| Compound | Symmetry | System | Functional | Remark | Result | lab value |
|---|---|---|---|---|---|---|
| Nb2RuNi | P4/mmm | on the lattice of W2RuNi | PBEsol+DMFT | - | maximum long-time d-shell magnetic moment in the paramagnetic phase 0.070 μB; largest instantaneous d-electron local moment 1.721 μB; quasiparticle mass renormalization 1.183 | - |
| orthorhombic Hf₃NbC₄ | Pmmm | - | GGA-PBEsol | - | enthalpy of formation -1.0 eV/atom | - |
| half-Heusler MgPtSb | F-43m | - | PBEsol+SOC | without LO-TO splitting | top zone-centre optical mode 243 cm-1 | - |
| orthorhombic Co₂N | Pnnm | (001) biaxial strain, ε = +1.6% | DFT-LDA | - | computed band gap 0.0 eV | - |
| orthorhombic Sc₄BSe₃ | Cmmm | - | MACE-MPA-0 (machine-learned potential) | - | enthalpy of formation -1.4 eV/atom | - |
| tetragonal Li₂CdPbO₄ | I-42m | - | HSE | - | computed Eg (direct) 2.086 eV | - |
| orthorhombic WTiSi₂ | Imm2 | - | rMS-RPBEl | - | enthalpy of formation -0.3 eV/atom | - |
| tetragonal V₂CuPd₅ | I4/mmm | - | SevenNet-0 (machine-learned potential) | - | vt (polycrystal) 2.146 km s⁻¹; Debye temperature ΘD from the average sound velocity 295.3 K | - |
| rhombohedral TlAsF₆ | R-3 | - | MS-B86bl | - | computed Eg (direct) 5.530 eV | - |
| Cs2Sr2PBi | P4mm | +3% biaxial strain in the (100) plane | r²SCAN | doubtful | relative permittivity εr (electronic contribution, averaged over directions) 5.701; directionally averaged long-wavelength refractive index 2.388 | - |
| orthorhombic FeAl | Imma | - | HSE | doubtful: it relaxed to a cell whose proportions differ from the given one's by over 8% | mean atomic volume 13 Å^3/atom | FeAl (Pm-3m): volume = 12.32 Å³/atom (diffraction) |
| trigonal CsLiTeCl₆ | P312 | under 2 GPa pressure | PET-MAD-S 1.6 (machine-learned potential) | - | mean atomic volume 30 Å^3/atom | - |